DFT results

In3Au [No. 225] by LDA → formation enthalpy 0.01 eV/atom
NaFe3Ir4O12 [No. 71] by PBE+U → formation enthalpy -1.28 eV/atom
Tm2Fe3Al9 [No. 63] by PBE → length of lattice vector a 12.67 Å, unit-cell edge length b 7.494 Å, lattice constant c 9.349 Å
In3P2Sb [No. 119] by LDA → formation enthalpy -0.13 eV/atom
ordered Ti0.5Zr0.5O2 [No. 166] by PBEsol → electron band mass 0.92 m_e
Sn2Sb2Se5 [No. 8], -2% uniaxial strain along [100] by HSE06 → calculated band gap Eg 0.00 eV
tetragonal BaTiO3 [P4mm], -1.2% biaxial strain in the (110) plane by PET-OMAD-S (machine-learned potential) → cell volume per atom 12.5 Å³/atom [expt.: unstrained BaTiO3 (P4mm): volume = 12.86 Å³/atom (diffraction)]
TaWMoSi6 [No. 8], +3% shear strain between [100] and [010] by SevenNet-0 (machine-learned potential) → strain-induced change in total energy 2.136 meV atom⁻¹, shear stress 1.667 GPa
WVS4 [No. 187], +3% biaxial strain in the (10-10) plane, other dimensions held by PBE+D3(BJ) → net magnetization 0.13 Bohr magnetons per atom
In6Al2N7As [Cm], +2.25% shear strain between [001] and [010] by PBE → mean density of states in a window of roughly ±0.4 eV centred on EF 0.059 states/eV per atom, strain-induced change in total energy 1.099 meV atom⁻¹, shear stress 0.981 GPa
TaSi3C4 [No. 156] by GFN1-xTB (tight binding) → bulk elastic modulus 180 GPa
ordered Si0.5Ge0.25Sn0.25 [No. 156], +1.5% uniaxial strain along [11-20] by PET-OMat-S (machine-learned potential) → strain-induced change in total energy 1.483 meV atom⁻¹, uniaxial normal stress (compression negative) 1.312 GPa
Pb3AsPO8 [No. 160], at 8 GPa by LDA (remark: doubtful) → reciprocal of the direction-averaged inverse hole effective mass 1.430 m_e
ordered Ga0.25Al0.75N [No. 115], -3.6% biaxial strain in the (110) plane, other dimensions held by r2SCAN → strain-induced change in total energy 44.08 meV atom⁻¹, ⟨σ∥⟩ (tension positive) -19.41 GPa
Sr2CrPbO6 [No. 225] by LDA+U (remark: doubtful: the smearing may have much effect on the result) → degree of spin polarisation around EF 83.59 %
Li3Pb [No. 225] by r2SCAN → cell volume per atom 18.6 Å³/atom [expt.: volume = 18.69 Å³/atom (diffraction)]